Calculated properties

compound & experiment & method & computed band-gap energy [eV] \\
\hline
chalcopyrite zinc tin arsenide & band gap = 0.7 eV (polycrystal, thermal gap from Arrhenius slope of high-temperature conductivity) & rSCAN & 0.28 \\